Calculated properties

We ran r2SCAN+U on Cs2FeVO5 (space group Ima2) and found that its mass per unit volume is 4.14 g/cm3 and its E_compound − E_competing phases is 45 meV/atom. When CsGeBrCl₂ (space group Cm) is calculated with r2SCAN+rVV10, the calculated electronic band gap is 1.3 eV. When GeO2 (space group P2/m) is calculated with HSE06, the calculated minimum vertical gap between the valence and conduction bands is 3.84 eV. Measurements on GeO2 (rutile, P42/mnm) find a band gap of 4.68 eV (10 K, optical absorption). We ran r2SCAN on Sr₂LiF₄ (space group P3̄m1) and found that its mass per unit volume is 3.59 g/cm3, its E_compound − E_competing phases is 29 meV/atom, its cohesion energy is 4.85 eV atom⁻¹ and its electronic DOS g(EF) is 0.06 per eV per atom. We ran r2SCAN on KCN (space group C2/m) and found that its net spin moment is 0.0 μB per atom. When Al₂PtRh (space group P4/mmm) is calculated with r2SCAN, the formation energy from the elements is -1.1 eV atom⁻¹. We ran r2SCAN on MoP (space group I4₁md) and found that its mass per unit volume is 7.29 g/cm3, its E_compound − E_competing phases is 46 meV/atom, its cohesion energy is 5.17 eV atom⁻¹ and its electronic DOS g(EF) is 0.59 per eV per atom. As measured, MoP (P-6m2) has a density of 7.271 g/cm³ (X-ray). When Be₂Ni₄Ta₃Si₂ (space group Immm) is calculated with PBE, the mass per unit volume is 10.29 g/cm3, the E_compound − E_competing phases is 110 meV/atom, the cohesion energy is 5.91 eV atom⁻¹ and the electronic DOS g(EF) is 0.45 per eV per atom. When MnBeSiO₄ (space group I4̄) is calculated with r2SCAN+U, the mass per unit volume is 3.46 g/cm3. We ran r2SCAN on KLi(N3)2 (space group I4/mcm) and found that its average volume per atom is 15 Å³/atom. We ran PBE on AcCsCl₄ (space group P4/mmm) and found that its calculated electronic band gap is 4.4 eV. We ran r2SCAN on GaCr2TaO8 (space group Cmmm) and found that its average volume per atom is 10 Å³/atom. We ran PBE on Hg₃Nd (space group Pm3̄m) (remark: 4f moments left out) and found that its net spin moment is 0.0 μB per atom. When HfNbSnB (space group P63mc) is calculated with PBE, the net spin moment is 0.0 μB per atom. When PbBi4Te7 (space group P-3m1) is calculated with r2SCAN+rVV10, the mass per unit volume is 7.69 g/cm3, the E_compound − E_competing phases is 1 meV/atom and the cohesion energy is 2.87 eV atom⁻¹. In experiments on PbBi4Te7 (P-3m1), the density is 7.91 g/cm³ (trigonal, X-ray density). When ReBaO₃ (space group Pm3̄m) is calculated with r2SCAN, the net spin moment is 0.0 μB per atom. When Pb₂Pd₃La (space group P6/mmm) is calculated with r2SCAN, the average volume per atom is 23 Å³/atom. When CoCrB (space group Ima2) is calculated with PBE, the net spin moment is 0.0 μB per atom. When ZnCu₄Ti (space group F4̄3m) is calculated with r2SCAN, the shear modulus G is 71 GPa and the Young's modulus is 183 GPa. When SnFeAg₂S₄ (space group I4̄2m) is calculated with r2SCAN, the average volume per atom is 23 Å³/atom. In the lab, it shows a volume of 22.57 Å³/atom (diffraction). When Yb₂CCl₂ (space group P3̄m1) is calculated with PBEsol, the PBEsol bandgap without the f bands for the valence state in the Hubbard-I approximation is 0.6 eV. When Pb₆NdLi₂ (space group F4̄3m) is calculated with r2SCAN, the formation energy from the elements is -0.2 eV atom⁻¹. When GaLiH₄ (space group I4̄) is calculated with HSE06, the calculated minimum vertical gap between the valence and conduction bands is 6.80 eV. We ran HSE06 on LuB2O4F (space group Amm2) and found that its calculated minimum vertical gap between the valence and conduction bands is 7.07 eV.